Formula & Symmetry & Case & Functional & Remark & Result & experiment \\
\hline
BiAlB$_2$O$_6$ & C2 & F$_\text{O}$ (site 2 of 3), substitution level 1/24 & DD-r2SCANH & - & computed largest energy gap near the Fermi level 3.917 eV; computed HOMO-LUMO energy gap ΔE$_{HL}$ 3.102 eV; cell spin magnetic moment 1 Bohr magnetons; highest spin moment of any atom 0.407 Bohr magnetons & - \\
Hf$_3$TiS$_5$Se$_3$ & Cm & P$_\text{Se}$ (next to 2 Hf and 1 Ti), substitution level 1/9 & r2SCAN+D3(BJ)-ATM & - & computed largest energy gap near the Fermi level 0.539 eV; computed HOMO-LUMO energy gap ΔE$_{HL}$ 0.000 eV & - \\
BaAuSbTe$_3$ & P2$_1$/m & - & HSE06 hybrid DFT & - & computed largest energy gap near the Fermi level 0.717 eV; computed HOMO-LUMO energy gap ΔE$_{HL}$ 0.717 eV & - \\
KBr3 & R-3m & Te substituting for Br (2-fold site), 1 in 24 & HSE06 hybrid DFT & doubtful: the run may have ended in a false, metastable or unconverged electronic or spin state & computed largest energy gap near the Fermi level 1.283 eV; computed HOMO-LUMO energy gap ΔE$_{HL}$ 0.000 eV & - \\
InGaP2 & Cm & - & DFT-LDA & - & computed largest energy gap near the Fermi level 0.818 eV; computed HOMO-LUMO energy gap ΔE$_{HL}$ 0.818 eV & InGaP2 (alloy, F-43m): band gap = 1.9 eV (295 K) \\
SrCaSi & F-43m & neutral Ca-on-Sr antisite, 24-atom cell & rSCAN & - & computed largest energy gap near the Fermi level 0.605 eV; computed HOMO-LUMO energy gap ΔE$_{HL}$ 0.605 eV & - \\
ScOCl & - & Te$_\text{Cl}$ in a sheet, substitution level 1/8 & HISS & - & computed largest energy gap near the Fermi level 2.177 eV; computed HOMO-LUMO energy gap ΔE$_{HL}$ 1.907 eV; cell spin magnetic moment 1 Bohr magnetons; highest spin moment of any atom 0.606 Bohr magnetons & - \\
SnGeSiO6 & P312 & - & DSH & - & computed largest energy gap near the Fermi level 5.369 eV; computed HOMO-LUMO energy gap ΔE$_{HL}$ 5.369 eV & - \\
Y$_6$RuI$_{10}$ & P$\bar{1}$ & neutral O$_\text{i}$, 34-atom supercell & DFT (PBEsol) & - & computed largest energy gap near the Fermi level 0.683 eV; computed HOMO-LUMO energy gap ΔE$_{HL}$ 0.033 eV & - \\
Ca2TeCl2 & P-3m1 & Br substituting for Te, 1 in 6 & HSE06 hybrid DFT & - & computed largest energy gap near the Fermi level 3.397 eV; computed HOMO-LUMO energy gap ΔE$_{HL}$ 0.000 eV & - \\
TiSi$_3$O$_8$ & C2 & neutral Va$_\text{O}$ (site 1 of 4), 24-atom supercell & Hartree-Fock & - & computed largest energy gap near the Fermi level 13.07 eV; computed HOMO-LUMO energy gap ΔE$_{HL}$ 13.07 eV & - \\
chalcopyrite CdGeP$_2$ & - & Na$_\text{Cd}$, substitution level 1/10 & r2SCAN+D3(BJ) & - & computed largest energy gap near the Fermi level 1.383 eV; computed HOMO-LUMO energy gap ΔE$_{HL}$ 0.000 eV & undoped CdGeP2 (chalcopyrite, I-42d): band gap = 1.72 eV \\
zinc-blende AlAs & F-43m & - & HLE17 & - & computed largest energy gap near the Fermi level 2.421 eV; computed HOMO-LUMO energy gap ΔE$_{HL}$ 2.421 eV & band gap = 2.16 eV (approximate) \\
Hg$_3$Zn$_3$Se$_2$Te$_4$ & Pmm2 & - & AK13 & - & computed largest energy gap near the Fermi level 0.683 eV; computed HOMO-LUMO energy gap ΔE$_{HL}$ 0.683 eV & - \\
Mn3WO6 & R-3 & Ta substituting for W (site 1 of 2), 1 in 4 & HSE06 hybrid DFT & not the ground state & computed largest energy gap near the Fermi level 2.130 eV; computed HOMO-LUMO energy gap ΔE$_{HL}$ 0.000 eV; cell spin magnetic moment 59 Bohr magnetons; highest spin moment of any atom 4.522 Bohr magnetons & - \\
TiSn$_2$S$_2$Se$_4$ & P$\bar{3}$m1 & Cl$_\text{Se}$ (next to 3 Ti), substitution level 1/16 & B3LYP & - & computed largest energy gap near the Fermi level 0.606 eV; computed HOMO-LUMO energy gap ΔE$_{HL}$ 0.000 eV & - \\
Hg3Te2Cl2 & I213 & I substituting for Te, 1 in 8 & r2SCAN+D4 & - & computed largest energy gap near the Fermi level 2.042 eV; computed HOMO-LUMO energy gap ΔE$_{HL}$ 0.000 eV & undoped Hg3Te2Cl2 (I213): band gap = 2.6 eV \\
Al$_5$NP$_4$ & I$\bar{4}$ & neutral Va$_\text{Al}$ (next to 1 N), 30-atom supercell & HSE06 hybrid DFT & - & computed largest energy gap near the Fermi level 0.957 eV; computed HOMO-LUMO energy gap ΔE$_{HL}$ 0.957 eV; cell spin magnetic moment 1 Bohr magnetons; highest spin moment of any atom 0.237 Bohr magnetons & - \\
BeCdSSe & P3m1 & neutral Be-on-Cd antisite, 36-atom cell & MS-PBEl & - & computed largest energy gap near the Fermi level 1.643 eV; computed HOMO-LUMO energy gap ΔE$_{HL}$ 1.643 eV & - \\
hexagonal InN & - & Na$_\text{In}$, substitution level 1/24 & r2SCANh & - & computed largest energy gap near the Fermi level 0.423 eV; computed HOMO-LUMO energy gap ΔE$_{HL}$ 0.423 eV; cell spin magnetic moment 2 Bohr magnetons; highest spin moment of any atom 0.504 Bohr magnetons & undoped InN (P63mc): band gap = 0.7 eV (300 K, direct) \\
CoCl$_3$ & - & neutral Va$_\text{Co}$ in a sheet, 32-atom supercell & HSE06 hybrid DFT & - & computed largest energy gap near the Fermi level 1.767 eV; cell spin magnetic moment 3 Bohr magnetons; highest spin moment of any atom 0.302 Bohr magnetons & - \\
Na$_3$Mn$_2$SbO$_6$ & C2/m & neutral Va$_\text{Sb}$, 48-atom supercell & HISS & - & computed largest energy gap near the Fermi level 3.243 eV; computed HOMO-LUMO energy gap ΔE$_{HL}$ 3.243 eV; cell spin magnetic moment 1 Bohr magnetons; highest spin moment of any atom 4.467 Bohr magnetons & - \\
Li$_{18}$Th$_9$As$_{16}$Se$_2$ & R3m & dopants far apart & r2SCAN meta-GGA & - & computed largest energy gap near the Fermi level 1.397 eV; computed HOMO-LUMO energy gap ΔE$_{HL}$ 0.000 eV & - \\
GaAl$_3$Sb$_4$ & Pmm2 & As$_\text{Sb}$ (next to 3 Al and 1 Ga), substitution level 1/16 & SOGGA11 & - & computed largest energy gap near the Fermi level 0.649 eV; computed HOMO-LUMO energy gap ΔE$_{HL}$ 0.649 eV & - \\